Computed values

HSE06 with PBE spin-orbit shift and PBE potential alignment predicts that Ga2AsSb strained by +1.5% and capped with InAs, cation layer first (remark: positive if it keeps its carrier in the second material) has a valence-band discontinuity ΔE_V of 0.358 eV and a conduction band offset (CBO) of -0.353 eV.
r²SCAN+rVV10 gives LiBC in No. 194 a density of 2.18 g/cm3 and an atomisation energy per atom of 5.66 eV per atom.
r²SCAN predicts that Ga3CuAc2Ba2 in No. 25 has a V/N of 31.8 Å3/atom.
VASP (PBEsol) predicts that InP containing 1.2×10¹⁵ cadmium atoms per cm³ and subjected to +0.52% strain has an E_b of 37.1 meV, a r_rms of 2.77 nm and a freeze-out temperature T_f of 73.7 K.
r²SCAN+rVV10 gives KAs2F7 in P21/c a formation energy of -2.50 eV per atom.
Experiment gives Sc2MgSe4 (Fd-3m) an optical gap of 2.3 eV (a weak edge, below a stronger one near 2.8 eV, at 295 K, from a Tauc plot of absorption, on a powder). HSE gives Sc2MgSe4 spinel a computed band gap of 2.02 eV.
HSE predicts that Ba5P3Cl in No. 193 has a computed band gap of 1.08 eV.
r²SCAN+U gives NaNi3O6 in Cmcm a V/N of 11.5 Å3/atom.
r²SCAN+rVV10 gives a (111)-oriented Pd2ScY surface in No. 225 an E_surf of 1.53 J/m^2.
Our DFT code (PBEsol) gives In2O3: In2O3 with 2 F and 1 H added, in charge state −1, structure ea7b2f an energy referenced to the starting point of 0.08 eV.
r²SCAN gives Ge: the Ge(001) surface with 3 O and 1 P added, structure 7b8cf8 an energy referenced to the starting point of -5.48 eV.
HSE gives LuRbO2 in No. 166 a computed minimum vertical gap between the valence and conduction bands of 5.14 eV.
r²SCAN gives YNaO2 in No. 166 an ion-clamped dielectric constant (r²SCAN) of 3.35.
Experimentally, CdCl2 (R-3m) has a volume of 24.94 Å³/atom (diffraction). r²SCAN+rVV10 gives CdCl2 in I-42d a V/N of 28.1 Å3/atom.
G0W0@r²SCAN gives tetragonal scheelite BiVO4 in I41/a a computed fundamental band gap from G₀W₀ of 3.45 eV.
r²SCAN+rVV10 gives TlBiO2(NO3)2 in P-1 a density of 6.44 g/cm3, an E_compound − E_competing phases of 23 meV/atom and an atomisation energy per atom of 3.76 eV per atom.
PET-MAD predicts that the (001) surface of YIr2Si2 in I4/mmm has a MLIP molecular adsorption energy of N2 (MLIP-relaxed structures) of -1.25 eV and a machine-learned force field (MLFF) energy of side-by-side N2 dissociation products at MLFF-optimized geometries of -2.20 eV.
Our DFT code (PBEsol) predicts that MgO: MgO with 1 C, 2 O, 1 Ti and 1 H added, and 1 Mg removed, in charge state +1, structure 42e4b4 has an energy referenced to the starting point of 0.30 eV.
r²SCAN gives HfCdO3 in No. 161 a V/N of 12.8 Å3/atom.
r²SCAN+rVV10 predicts that NbK3S4 in No. 62 has a V/N of 28.6 Å3/atom.
Our DFT code (PBEsol) gives Cu: the Cu(100) surface with 2 Cu and 1 Si added, structure d4566f an energy referenced to the starting point of -0.43 eV.
HSE06+D3 predicts that TlBi2O2Cl5 in Cc has a total magnetic moment per atom of 0.00 Bohr magnetons per atom.
r²SCAN gives Si: the Si(001) surface with 1 P and 1 H added, and 3 Si removed, structure 7f6780 an energy referenced to the starting point of -0.84 eV.
VASP (PBE-D3) gives AFI-structured SiO2 at a temperature of 270 K and a pressure of 2 bar (unary Xe adsorption) a Q_st of 26.1 kJ mol⁻¹ and a guest diffusion barrier of 1.10 RT.